Computed values

According to hybrid DFT (HSE06), orthorhombic Sc2TaMn2 (space group Cmmm) (remark: doubtful: it relaxed to a cell whose proportions differ from the given one's by over 8%) has a volume per atom of 20.8 Å^3/atom. At the rigid-ion Morse (force field) level, trigonal Mg2NiO3 (space group P-3m1) shows a volume per atom of 9.4 Å^3/atom. According to OFR2, tetragonal YCoOsGe2 (space group I-4m2) has a volume per atom of 16.5 Å^3/atom. At the DFT (r2SCAN) level, tetragonal BaLuCuNiO5 (space group P4mm) shows a volume per atom of 12.0 Å^3/atom. At the DFT (r2SCAN) level, CsGaCdCl6 (space group P312) shows a volume per atom of 32.1 Å^3/atom. According to DFT (PBEsol), tetragonal Cu2SiSe4 (space group I-42m) (+0.8% biaxial strain in the (110) plane) has a volume per atom of 21.3 Å^3/atom. At the hybrid DFT (HSE06) level, Pd5As (space group C2/m) shows a volume per atom of 15.0 Å^3/atom. Measurements on Pd5As (C2) find a volume of 14.81 Å³/atom (diffraction). According to PET-OMat-S (machine-learned potential), Co2CuIn2 (space group I4/mmm) has a volume per atom of 15.3 Å^3/atom. According to DFT (r2SCAN), TiZnGa (space group P63/mmc) has a volume per atom of 15.1 Å^3/atom. At the DFT (r2SCAN) level, orthorhombic Cs2PdF3Cl (space group Amm2) shows a volume per atom of 26.1 Å^3/atom. At the DFT (PBEsol) level, rhombohedral Co4As4Te3Se (space group R3) shows a volume per atom of 16.8 Å^3/atom. At the PET-OMat-S+D3(BJ) (machine-learned potential) level, CS2 (space group P42/mnm) (at 2 GPa) shows a volume per atom of 22.2 Å^3/atom.